Computed values

compound	symmetry	system	observed	functional	result
ordered Mg0.75Hg0.25Te	I-42m	-	-	r2SCAN+rVV10	shear modulus μ 13 GPa; Young's modulus E 35 GPa
K6MgBr6Cl2	Fm-3m	-	-	r²SCAN	ρ 2.53 g/cm^3; decomposition energy ΔEd (compound minus competing phases) 34 meV atom⁻¹; atomization energy per atom 3.15 eV/atom
Sc5ZrN6	C2/m	-	-	r²SCAN	r2SCAN resistivity of a square wire of width 8 nm at 300 K 38.6 μΩ·cm
ordered K0.5Li0.5BaAgTe3	Pmmn	-	-	r2SCAN+rVV10	ρ 5.88 g/cm^3; decomposition energy ΔEd (compound minus competing phases) -16 meV atom⁻¹; atomization energy per atom 3.46 eV/atom; DOS at EF 0.09 per eV per atom
BaLa2S2F4	I4/mmm	(001) surface	-	r²SCAN	surface energy σ 0.49 J/m^2
Hf3Co2Cu2Sb4	P-4m2	-	-	r²SCAN	enthalpy of formation -0.49 eV/atom
BeTaNF4	P4/nmm	-	-	r2SCANh, of the electrons alone, at long wavelengths	linear birefringence 0.521; index of refraction 1.729
diiridium phosphide (Ir2P)	Fm-3m	(110) facet	-	r²SCAN	E_vac − EF 5.02 eV
ordered In0.2Al0.8N	I-4	-	In0.2Al0.8N (alloy, P63mc): band gap = 4.44 eV (film, in the basal plane, 300 K, spectroscopic ellipsometry)	HSE06	calculated smallest direct gap 4.15 eV
ZnGa2ZrN4	I-42m	-	-	r²SCAN	average volume per atom 12.5 Å^3/atom
Ba3LaSn4O12	Im-3m	-	-	r²SCAN	average volume per atom 14.4 Å^3/atom
(102)-oriented Cs2AuH2I surface	P4/mmm	-	-	r2SCAN+rVV10	surface energy σ 0.22 J/m^2
VTcN	P4/nmm	-	-	r²SCAN	average volume per atom 10.6 Å^3/atom
MoTc2Si	P4/mmm	-	-	PBEsol	shear modulus μ 97 GPa; Young's modulus E 262 GPa
samarium oxybromide (SmOBr)	P4/nmm	-	-	r2SCAN+rVV10	K0 40 GPa
Re14RuOs	P3m1	-	-	time-dependent r2SCAN	main EELS peak energy (TDDFT) 28.8 eV